BiMg₂SbN₄ (I-4m2); PET-OMat-S (machine-learned potential); lowest optical phonon frequency at Γ (imaginary shown as negative): 23.36 cm-1
TiGeO₄ (P-4m2), P = 8 GPa; PW91; theoretical lowest direct band-gap energy E_dir: 2.047 eV
Pt6GeSi2 (P-62m), -3% uniaxial strain along [11-20]; GGA-PBE; theoretical bandgap energy: 0.00 eV
InScO3 (P63/mmc), +1% biaxial strain in the (0001) plane; MACE-MPA-0 (machine-learned potential); cell volume per atom: 13.3 Å³ per atom
NbW₃S₄Te₄ (Pm), +2.4% biaxial strain parallel to (010), zero out-of-plane strain; r²SCAN+D3(BJ); mean nearest-neighbour (NN) spacing: 2.543 Å; distance from niobium to the closest atom in its first coordination shell: 2.422 Å; longest Nb–X distance (X = first-shell neighbor): 2.422 Å
8H-silicon carbide (P6₃mc), -0.8% (10-10) biaxial strain; EDIP (force field); cell volume per atom: 10.3 Å³ per atom [lab value: unstrained SiC (8-layer polytype, P63mc): volume = 10.34 Å³/atom (diffraction)]
TaBiSr₂O₆ (Pmm2), P = 6 GPa; LDA (remark: doubtful); reciprocal of the direction-averaged inverse hole effective mass: 1.138 mₑ
AlGaSc₂O₆ (Cm); GGA-PBEsol; electron effective mass m*: 0.57 mₑ
AlInPSb (P3m1); GGA-PBEsol; cell volume per atom: 27.2 Å³ per atom
tetragonal hafnium oxide, +0.75% (001) biaxial strain; HSE06@PBE; theoretical bandgap energy: 6.45 eV [lab value: unstrained HfO2 (monoclinic, P21/c): band gap = 5.8 eV]
FeNi (P2/m); EAM (force field); cell volume per atom: 10.5 Å³ per atom [lab value: FeNi (P4/mmm): volume = 11.49 Å³/atom (diffraction)]
ZrTa2C3 (C2/m); PET-MAD-S 1.6 (machine-learned potential); cell volume per atom: 11.7 Å³ per atom
HgSiS₃, two-dimensional crystal; rev-vdW-DF2 (remark: doubtful); work function Φ: 5.23 eV
Pb₂SnSeTe₂ (P3m1); rev-vdW-DF2; formation energy per atom: -0.42 eV per atom
bct indium, P = 4 GPa; PET-OMAD-S (machine-learned potential); cell volume per atom: 23.6 Å³ per atom [lab value: In (I4/mmm) at ambient pressure: volume = 25.49 Å³/atom (diffraction)]
SnTiSi₂O₈ (P3), ordered P3 structure with 50% unlike-atom pairs; rigid-ion Morse (force field); cell volume per atom: 20.0 Å³ per atom
rock-salt zirconium carbide; AM05; density of electronic states g(E) within roughly 0.2 eV on either side of the Fermi level: 0.155 states/eV per atom; mean Fermi velocity ⟨v_F⟩: 5.576 10⁵ m/s; direction-averaged Drude plasma frequency: 3.213 eV; directionally averaged resistivity–mean free path product: 30.48 10⁻¹⁶ Ω m²
YGa5N6 (P2/m); PET-OMAD-S (machine-learned potential) (remark: without LO-TO splitting); maximum zone-center phonon frequency (no LO-TO splitting): 663 cm-1
Hg2SeTe (P3m1), +1% uniaxial strain along [11-20]; Stillinger-Weber (force field); cell volume per atom: 30.9 Å³ per atom
AgCuSn8 (C222); AM05; density of electronic states g(E) within roughly 0.2 eV on either side of the Fermi level: 0.418 states/eV per atom
V₂Ni (Fm-3m); GGA-PBEsol (remark: without LO-TO splitting); maximum zone-center phonon frequency (no LO-TO splitting): 235 cm-1
KCdSb (P4/nmm), +1.5% uniaxial strain along [110], other dimensions held; SevenNet-0+D3(BJ) (machine-learned potential) (remark: without LO-TO splitting); maximum zone-center phonon frequency (no LO-TO splitting): 129 cm-1
AlB2-type vanadium diboride; r²SCAN+rVV10; compression modulus: 300 GPa [lab value: bulk modulus = 322 GPa]
Ga2NP (R3m), -2.4% uniaxial strain along [0001]; SCAN; density of electronic states g(E) within roughly 0.2 eV on either side of the Fermi level: 0.045 states/eV per atom
Na2TiCl6 (Fm-3m); HSE06; theoretical lowest direct band-gap energy E_dir: 3.319 eV
NbK₃O₈ (I-42m), in the unit cell of Rb₃NbO₈; GGA-PBE (remark: doubtful); reciprocal of the direction-averaged inverse hole effective mass: 5.098 mₑ
W₄TaGeSi₉ (I4mm), +1% biaxial strain parallel to (001), zero out-of-plane strain; GGA-PBE; mean nearest-neighbour (NN) spacing: 2.630 Å; distance from tantalum to the closest atom in its first coordination shell: 2.689 Å; longest Ta–X distance (X = first-shell neighbor): 2.705 Å
Bi2InSbTe6, sheet, +0.5% biaxial strain in its plane; GGA-PBEsol (remark: doubtful); electron affinity (EA): 4.64 eV
CuAg₂Co₅ (P3m1), -0.75% (0001) biaxial strain; MACE-MPA-0 (machine-learned potential); ΔE vs. the undeformed cell: 1.588 meV/atom; mean in-plane stress σ_∥ (positive = tensile): -2.657 GPa
Mg₂GeZnO₄ (Amm2); MACE-MPA-0 (machine-learned potential); lowest optical phonon frequency at Γ (imaginary shown as negative): -98.76 cm-1
ordered In₀.₅Ga₀.₅P (R3m), +1% (0001) biaxial strain; GGA-PBE; cell volume per atom: 24.0 Å³ per atom
CdZn3S3Te (P3m1); GGA-PBEsol; formation energy per atom: -0.60 eV per atom